Computed values

| Crystal | Symmetry | Theory | Result | expt. |
|---|---|---|---|---|
| vanadium zinc carbide V3Zn3C | Fd-3m, no. 227 | r²SCAN | interband ε_2 at 0.5 eV 69; interband ε_2 at 0.75 eV 47; interband ε_2 at 1 eV 42; interband ε_2 at 1.25 eV 37; interband ε_2 at 1.5 eV 33; interband ε_2 at 2 eV 17 | - |
| silver zinc manganese selenide AgZn2MnSe4 | I-42m, no. 121 | r2SCAN with spin–orbit coupling | magnetocrystalline anisotropy K -0.44 MJ/m³; magnetic anisotropy energy (MAE) -0.52 meV per magnetic atom; magnetization due to electron spin 0.24 T | - |
| C16H20N2OS | P-1, no. 2 | r2SCAN+rVV10 | electron effective mass at 13° from the a axis 3.6 m_e; electron effective mass at 13° from the normal to the ac plane 16 m_e | - |
| MgAu2 | Cmcm | r²SCAN | total DOS at the Fermi energy calculated with SOC 0.29 per eV per atom | - |
| Sc8AsTe4Se3 | R-3m | r²SCAN | number of electrons in occupied 5s states per Te atom 1.7; DOS-weighted average of E − E_F over occupied Te 5s states -12.51 eV; number of electrons in occupied 5p states per Te atom 4.7; DOS-weighted average of E − E_F over occupied Te 5p states -4.10 eV; number of electrons in occupied 4p states per Se atom 4.7; DOS-weighted average of E − E_F over occupied Se 4p states -5.37 eV | - |
| Zr6MoZn5 intermetallic | Cmmm, no. 65 | r²SCAN | nearest-neighbour Zr–Zn distance 2.85 Å; nearest-neighbour Zr–Mo distance 2.86 Å | - |
| VRu2Rh5 | Fmm2 | r²SCAN | interband ε_2 at 3 eV 26; interband ε_2 at 5 eV 7.2 | - |
| BaMn(PO4)2 | C2/m, no. 12 | r2SCAN+U | slope of E_g versus pressure 52.1 meV/GPa; calculated band-gap deformation potential dE_g/d ln V -3.50 eV; calculated direct band gap deformation potential ∂E_g,dir/∂ln V -3.45 eV; relative change in magnetic moment per unit volumetric strain, (dM/M)/(dV/V) 0.20; bulk modulus B 67.1 GPa | - |
| α-caesium molybdate | Pnma, no. 62 | r²SCAN | average volume per atom 23 A^3/atom | volume = 23.15 Å³/atom (diffraction) |
| silver nickel sulfide AgNi2S4 | Fd-3m, no. 227 | r2SCAN with spin–orbit coupling | magnetization due to electron spin 0.10 T | - |
| C12H10O2PbS2 | P21/c, no. 14 | r2SCAN+rVV10 | slope of E_g versus pressure -16.6 meV/GPa; calculated band-gap deformation potential dE_g/d ln V 0.39 eV; calculated direct band gap deformation potential ∂E_g,dir/∂ln V -2.18 eV; bulk modulus B 23.5 GPa | - |
| BaY4Zn5 intermetallic | P4/mmm, no. 123 | r²SCAN | formation energy per atom -0.3 eV atom⁻¹ | - |